{"formula": "Y2HfTaN5", "sg": "No. 8", "xc": "DFT (PBEsol)", "ΔE_f [eV/atom]": -1.61}
{"formula": "Ba2MgF6", "sg": "No. 139", "xc": "GW (G0W0 from r²SCAN)", "calculated VBM–CBM gap [eV]": 11.03}
{"formula": "LiFeP2O7", "sg": "No. 4", "xc": "r²SCAN+U", "calculated minimum direct band gap [eV]": 3.00, "lab value": "optical gap = 2.58 eV (single crystal, absorption edge in optical transmission)"}
{"formula": "Co2RhCl6", "sg": "No. 58", "xc": "r²SCAN+rVV10", "ferromagnetic stabilization energy relative to the lowest competing magnetic order [meV per magnetic atom]": -16.7}
{"formula": "K2WO4", "sg": "C2/m", "xc": "r2SCAN meta-GGA", "magnetic moment per atom [μB/atom]": 0.00}
{"formula": "Ti2NiCu", "sg": "No. 11", "xc": "DFT (PBE)", "ΔE_f [eV/atom]": -0.23}
{"formula": "IrBe2", "sg": "No. 194", "xc": "DFT (PBE)", "magnetic moment per atom [μB/atom]": 0.00}
{"formula": "BaIr3Sn4", "sg": "No. 123", "xc": "r2SCAN meta-GGA", "calculated VBM–CBM gap [eV]": 0.00}
{"formula": "LaNiGa", "sg": "No. 14", "xc": "r2SCAN meta-GGA", "ΔE_f [eV/atom]": -0.61}
{"formula": "Al2SiCN2", "sg": "No. 160", "xc": "r2SCAN meta-GGA", "atomic volume [Å³ per atom]": 10.4}
{"formula": "BaMnS2", "sg": "No. 129", "xc": "r²SCAN+rVV10", "magnetic moment per atom [μB/atom]": 0.00}
{"formula": "La3Pt3PbBi3", "sg": "R3c", "xc": "r2SCAN meta-GGA", "ΔE_f [eV/atom]": -0.99}
{"formula": "NaCaN", "sg": "No. 216", "xc": "r2SCAN meta-GGA", "density ρ [g/cm^3]": 2.63, "E_hull (compound itself excluded from the hull) [meV per atom]": 118, "cohesion energy [eV/atom]": 3.10}
{"formula": "Sm3Bi2Te3", "sg": "No. 193", "xc": "DFT (PBE)", "atomic volume [Å³ per atom]": 31.5}
{"formula": "CaCd2As2", "sg": "No. 164", "xc": "r²SCAN+rVV10", "ΔE_f [eV/atom]": -0.74}
{"formula": "La2Fe2S5", "sg": "Cmc21", "xc": "r2SCAN meta-GGA", "atomic volume [Å³ per atom]": 20.7, "lab value": "volume = 20.85 Å³/atom (diffraction)"}
{"formula": "CH3O2N3S", "sg": "No. 2", "xc": "r²SCAN+D4", "density ρ [g/cm^3]": 1.80, "E_hull (compound itself excluded from the hull) [meV per atom]": 426}
{"formula": "Nd2O2Te", "sg": "No. 139", "xc": "r2SCAN meta-GGA", "density ρ [g/cm^3]": 6.98, "E_hull (compound itself excluded from the hull) [meV per atom]": -186}
{"formula": "AlPO3", "sg": "No. 148", "xc": "r²SCAN+rVV10", "ΔE_f [eV/atom]": -2.48}
{"formula": "CoMnF6", "sg": "R-3", "xc": "r2SCAN meta-GGA", "magnetic moment per atom [μB/atom]": 0.00}
{"formula": "Li8SnAs", "sg": "R-3m", "xc": "DFT (PBE)", "density ρ [g/cm^3]": 2.49, "cohesion energy [eV/atom]": 2.30, "density of states at the Fermi level [per eV per atom]": 0.31}
{"formula": "FeTaO4", "sg": "P2/c", "xc": "r²SCAN+U", "density ρ [g/cm^3]": 7.61, "E_hull (compound itself excluded from the hull) [meV per atom]": -19}
{"formula": "Pb2ZrTiO6", "sg": "No. 99", "xc": "HSE06 hybrid DFT", "atomic volume [Å³ per atom]": 13.8}
{"formula": "LuNbO4", "sg": "No. 13", "xc": "r²SCANh", "calculated minimum direct band gap [eV]": 5.03, "density ρ [g/cm^3]": 7.84, "E_hull (compound itself excluded from the hull) [meV per atom]": -102}